First-principles data

Ru$_{3}$OsSi$_{4}$ (R-3m) by r²SCAN -> ρ$_{calc}$ 10.10 g/cm³, formation energy ΔE$_{cp}$ relative to the most competing phases 20 meV atom⁻¹, E$_{coh}$ per atom 6.28 eV/atom, DOS(E$_{F}$) 0.12 per eV per atom
Mg$_{3}$Ni$_{20}$P$_{6}$ (Fm-3m) by r²SCAN -> r2SCAN full-QHA average linear CTE at room temperature 12.0 ppm/K, absolute ratio of negative- to positive-Grüneisen mode contributions to thermal expansion at room temperature, calculated with r²SCAN 0.0 %
AgScO$_{2}$ (P6$_{3}$/mmc) by HSE06 -> calculated E$_{gap}$ 3.55 eV [measured: AgScO2 (R-3m): optical gap = 3.8 eV (powder, diffuse reflectance)]
KYHgTe$_{3}$ (Cmcm) by r2SCAN+rVV10 -> formation energy per atom -1.15 eV/atom
BaInGa$_{3}$ (I4mm) by r²SCAN -> electrical resistivity at 300 K 24.9 micro-ohm cm
Li$_{2}$AgCl$_{3}$ (P-3m1) by PBEsol, at 300 K with vibrations -> PBEsol volume at room temperature including vibrational effects 18.50 Å^3/atom
HfTi$_{2}$C (Cmmm) by PET-MAD, Reuss's bound at 300 K (on a structure that the potential relaxed and DFT didn't) -> MLFF Reuss bound on the bulk modulus at room temperature 132 GPa
Tl$_{2}$CdTe$_{2}$ (Cmc2$_{1}$) by HSE06 -> calculated E$_{gap}$ 1.61 eV
Li$_{2}$CaSiO$_{4}$ (I-42m) by r2SCAN, of the electrons alone, at long wavelengths -> real part of the refractive index 1.703, linear birefringence 0.021
NiPdH$_{2}$ (I4$_{1}$/amd) by r²SCAN -> cell volume per atom 7.5 Å^3/atom
KAlTe$_{2}$ (I4/mcm) by HSE06 -> calculated smallest direct gap 2.54 eV, calculated band-gap energy (incl. SOC) 2.26 eV
Ta$_{2}$O$_{5}$ (I4$_{1}$/amd) by r²SCAN -> optical permittivity ε$_{opt}$ 4.87, frequency of the lowest-lying optical mode -16 cm^-1, refractive index for light polarised along the slowest principal axis 2.26, largest principal Born effective charge of Ta 9.75 e [measured: Ta2O5 (phase not stated): electronic permittivity = 4.84 (from refractive index squared)]
MgTeCl$_{6}$ (R-3) by r2SCAN+rVV10 -> cell volume per atom 26.5 Å^3/atom
I-Cu$_{2}$WS$_{4}$ by r2SCAN+D4 -> electron density-of-states effective mass 1.94 m_e, smallest splitting between the lowest and next conduction bands near the conduction band minimum 0.06 eV, lightest principal electron mass 1.05 m_e, maximum directional electron effective mass 8.71 m_e, energy of the next band above the CBM at the same k-point, relative to the CBM 0.16 eV, density of states effective mass of holes m$_{dh}$ 2.30 m_e
TlHgInTe$_{4}$ (I-4) by r²SCAN -> formation energy per atom -0.29 eV/atom
CaInSn$_{2}$ (P4/mmm) by GGA-PBE -> cell volume per atom 27.1 Å^3/atom
LaIn$_{3}$ (Pm-3m) by phonons alone in r2SCAN, at 300 K -> mean free path of conduction electrons at room temperature with the r2SCAN meta-GGA 7.8 nm
NbSbO$_{4}$ (Cc) by r2SCAN, static, by perturbation theory -> powder-averaged static SHG coefficient 10.47 pm/V, static SHG d$_{max}$ (parallel polarizations) 22.50 pm/V
Ga<sub>3</sub>Pd<sub>2</sub>Dy (#191) by r²SCAN -> α²F-weighted log-average phonon energy from r2SCAN 10.1 meV, intrinsic London penetration depth calculated with r²SCAN 44 nm, r2SCAN superconducting coherence length in the clean limit 418 nm, superconducting gap variation over the Fermi surface (r2SCAN) 115 %, λ⟨ω²⟩ (r2SCAN) 91 meV²
Al(SCN)S (Pmn2$_{1}$) by r2SCAN+rVV10 -> frequency of the lowest-lying optical mode 39 cm^-1, highest optical phonon frequency for q → 0 including the nonanalytic term 2171 cm^-1, total width of the hyperbolic bands 251 cm^-1, frequency of the softest polar mode 52 cm^-1
ZrAsBr (Pmmn) by r2SCAN+D4 -> magnetization M 0.00 μ_B/atom
HfTe$_{5}$ (Cmcm) by r2SCAN+rVV10 -> ρ$_{calc}$ 6.72 g/cm³, formation energy ΔE$_{cp}$ relative to the most competing phases -13 meV atom⁻¹, E$_{coh}$ per atom 3.70 eV/atom, DOS(E$_{F}$) 0.03 per eV per atom [measured: density = 6.858 g/cm³ (X-ray lattice constants)]
MgIr2Al (Fm-3m) by r²SCAN -> magnetization M 0.00 μ_B/atom
Tl2PbSe2 (P-3m1) by r2SCAN+rVV10 -> calculated smallest direct bandgap minus fundamental bandgap of an isolated layer 0.35 eV, single-layer E$_{vac}$ − E$_{VBM}$ (E$_{vac}$ − E$_{F}$ for a metal) 4.13 eV, vacuum level difference across the freestanding monolayer 0.00 eV, calculated E$_{g}$(monolayer) − E$_{g}$(bulk) 1.05 eV, areal magnetization of an isolated monolayer 0 μB per nm²